| Compound | Symmetry | System | Method | Remark | Result | experimental value |
|---|---|---|---|---|---|---|
| MnPt7 | Fm-3m | - | MACE-MPA-0 (machine-learned potential) | not the ground state | longitudinal sound velocity vl (polycrystalline) 4.200 km s⁻¹; polycrystalline shear wave velocity 1.899 km s⁻¹; elastic Debye temperature θD 255.8 K | - |
| tetragonal TiV₂Mn₃ | P4/mmm, no. 123 | same cell size and shape as TiNb₂Mn₃ | r2SCAN | doubtful; without LO-TO splitting | ω_max(Γ) 263 1/cm | - |
| hexagonal CsVCl3 | P63/mmc | - | PBEsol+DMFT | not the ground state | maximum long-time d-shell magnetic moment in the paramagnetic phase 2.951 Bohr magnetons; maximum equal-time d-shell moment 3.026 Bohr magnetons | - |
| tetragonal Fe₆ZnGe | P4/mmm, no. 123 | (001) in-plane biaxial strain of +0.8% | PBEsol+SOC | - | theoretical energy band gap 0.0 eV | - |
| monoclinic Cd₂Sn₂S₃Se | Cm, no. 8 | same cell size and shape as Sn₂Pb₂S₃Se | r2SCAN | without LO-TO splitting | ω_max(Γ) 262 1/cm | - |
| tetragonal TiAlC₂ | P4/mmm, no. 123 | - | RPA@r2SCAN | - | E_form -0.1 eV/atom | - |
| cubic cuprous nitride | - | biaxially strained by +2.4% in the (110) plane, cell otherwise fixed | PBEsol | without LO-TO splitting | ω_max(Γ) 635 1/cm | Cu3N (cubic anti-ReO3, Pm-3m): highest zone-centre phonon 629.1 cm⁻¹ (film, FTIR reflectivity and transmissivity) |
| cubic OsPdBi | F4̄3m, no. 216 | - | PBEsol | - | softest optical mode frequency at q = 0 (negative if unstable) 145.3 1/cm | - |
| monoclinic Cu₄Hg₂SiGeS₈ | Pm, no. 6 | uniaxial ε_[100] = +1%, ε⊥ = 0 | r2SCAN | - | elastic strain energy 0.901 meV per atom; uniaxial stress (tension positive) 1.464 GPa | - |
| hexagonal W₂Ru₃Pt₃ | P6̄m2, no. 187 | - | PBEsol | - | softest optical mode frequency at q = 0 (negative if unstable) 94.20 1/cm; ab-plane electron-phonon resistivity at 300 K 24.03 μΩ·cm; c-axis electron-phonon resistivity at 300 K 19.88 μΩ·cm; dimensionless electron–phonon coupling λel-ph 0.324; electronic mean free path at T = 300 K 6.915 nm | - |
| wurtzite AlN | P63mc | -1% uniaxial strain along [0001] | DD-r2SCANH | - | theoretical Eg (direct) 6.668 eV | unstrained AlN (2H, P63mc): band gap 6.2 eV (direct) |
| Sc3YAl2N6 | P-3m1 | - | PET-OMAD-S (machine-learned potential) | - | polycrystalline shear modulus in the Voigt-Reuss-Hill approximation 127.3 GPa; modulus of elasticity (Hill average) 315.9 GPa; elastic constant C11 377.3 GPa; elastic constant C12 126.6 GPa; elastic constant C13 97.61 GPa; elastic constant C33 432.2 GPa | - |